First-principles data

r2SCAN meta-GGA run on Be2PN3 (No. 36), at 10 GPa (remark: without LO-TO splitting) finished: highest optical phonon frequency at Γ = 1065 1/cm
GGA-PBEsol run on MgGeSb2O8 (No. 12) (remark: without LO-TO splitting) finished: highest optical phonon frequency at Γ = 805 1/cm
GGA-PBEsol run on Ca2ZnNi2 (Immm), +0.8% biaxial strain in the (100) plane (remark: without LO-TO splitting) finished: highest optical phonon frequency at Γ = 223 1/cm
r2SCAN meta-GGA run on alpha-lithium iodate (remark: without LO-TO splitting) finished: highest optical phonon frequency at Γ = 816 1/cm [measured: highest zone-centre phonon = 848 cm⁻¹ (single crystal, E1 polar mode, Raman)]
GGA-PBEsol run on Si2CN4 (No. 41) (remark: without LO-TO splitting) finished: highest optical phonon frequency at Γ = 2307 1/cm
MACE-MPA-0 (machine-learned potential) run on B2 MnPd (No. 221), +3.6% shear strain between [110] and [001] (remark: not the ground state; without LO-TO splitting) finished: highest optical phonon frequency at Γ = 202 1/cm
SevenNet-0 (machine-learned potential) run on Ti2Ta3 (No. 12) (remark: without LO-TO splitting) finished: highest optical phonon frequency at Γ = 160 1/cm
SevenNet-0 (machine-learned potential) run on CaLaNi2As2 (No. 164) (remark: without LO-TO splitting) finished: highest optical phonon frequency at Γ = 217 1/cm
GGA-PBEsol run on YWN3 (No. 161), -3% uniaxial strain along [11-20], other dimensions held (remark: without LO-TO splitting) finished: highest optical phonon frequency at Γ = 1009 1/cm
GGA-PBEsol run on ScAlCO (No. 186), -0.8% uniaxial strain along [1-100] (remark: without LO-TO splitting) finished: highest optical phonon frequency at Γ = 809 1/cm
GGA-PBEsol run on GeSn6C (No. 156), +2.4% biaxial strain in the (0001) plane, other dimensions held (remark: without LO-TO splitting) finished: highest optical phonon frequency at Γ = 499 1/cm
GGA-PBEsol run on Sc2RuP (No. 38) (remark: without LO-TO splitting) finished: highest optical phonon frequency at Γ = 357 1/cm
GGA-PBEsol run on V2MoO8 (Cmm2), -1% uniaxial strain along [001] (remark: without LO-TO splitting) finished: highest optical phonon frequency at Γ = 962 1/cm
GFN1-xTB (tight binding) run on Ti4C5 (I4/m) (remark: without LO-TO splitting) finished: highest optical phonon frequency at Γ = 512 1/cm
r2SCAN meta-GGA run on Sr4N2HI (No. 166), on the lattice of Ba4N2HI (remark: without LO-TO splitting) finished: highest optical phonon frequency at Γ = 532 1/cm
r2SCAN meta-GGA run on Mg4Zn2S4TeSe (Cm) (remark: without LO-TO splitting) finished: highest optical phonon frequency at Γ = 352 1/cm
r2SCAN meta-GGA run on CdGa4P4Se (R3m), +0.5% uniaxial strain along [0001] (remark: without LO-TO splitting) finished: highest optical phonon frequency at Γ = 373 1/cm
r2SCAN meta-GGA run on ReIr5 (No. 65), +3% biaxial strain in the (001) plane (remark: without LO-TO splitting) finished: highest optical phonon frequency at Γ = 188 1/cm
MACE-MPA-0 (machine-learned potential) run on PbBi2HfO6 (No. 146) (remark: without LO-TO splitting) finished: highest optical phonon frequency at Γ = 561 1/cm
r2SCAN meta-GGA run on Pb2MgN6C6O6 (R-3), on the lattice of Ba2MgN6C6O6 (remark: without LO-TO splitting) finished: highest optical phonon frequency at Γ = 1527 1/cm
r2SCAN meta-GGA run on ZrMo2SiC4 (No. 156), +1% biaxial strain in the (10-10) plane, other dimensions held (remark: without LO-TO splitting) finished: highest optical phonon frequency at Γ = 744 1/cm
GGA-PBEsol run on BaMgAsCl (No. 129) (remark: without LO-TO splitting) finished: highest optical phonon frequency at Γ = 283 1/cm
GGA-PBEsol run on BaScSiF (No. 129), +0.75% biaxial strain in the (100) plane (remark: without LO-TO splitting) finished: highest optical phonon frequency at Γ = 309 1/cm
rVV10 run on SnHfNb2S8 (No. 10) (remark: without LO-TO splitting) finished: highest optical phonon frequency at Γ = 333 1/cm
PET-OMAD-S (machine-learned potential) run on MgCoGe (No. 129) (remark: without LO-TO splitting) finished: highest optical phonon frequency at Γ = 294 1/cm
GGA-PBEsol run on CuAl4 (R-3m) (remark: without LO-TO splitting) finished: highest optical phonon frequency at Γ = 308 1/cm
r2SCAN meta-GGA run on Cu5Au (No. 12) (remark: without LO-TO splitting) finished: highest optical phonon frequency at Γ = 235 1/cm
GGA-PBEsol run on Ni2SiO4 (Fd-3m), -1.5% biaxial strain in the (111) plane (remark: without LO-TO splitting) finished: highest optical phonon frequency at Γ = 815 1/cm [measured: unstrained Ni2SiO4 (spinel, Fd-3m): highest zone-centre phonon = 849 cm⁻¹ (Raman)]
PET-OMAD-S (machine-learned potential) run on Pb3HgSTe3 (No. 38) (remark: without LO-TO splitting) finished: highest optical phonon frequency at Γ = 200 1/cm
GGA-PBEsol run on Sr2PtCu3 (R-3m) (remark: without LO-TO splitting) finished: highest optical phonon frequency at Γ = 177 1/cm
PET-MAD-S 1.6 (machine-learned potential) run on BaSrBiF (No. 129), on the lattice of BaCaBiF (remark: without LO-TO splitting) finished: highest optical phonon frequency at Γ = 224 1/cm
GGA-PBEsol run on GaAl2P3 (Imm2), +2% uniaxial strain along [100], other dimensions held (remark: without LO-TO splitting) finished: highest optical phonon frequency at Γ = 431 1/cm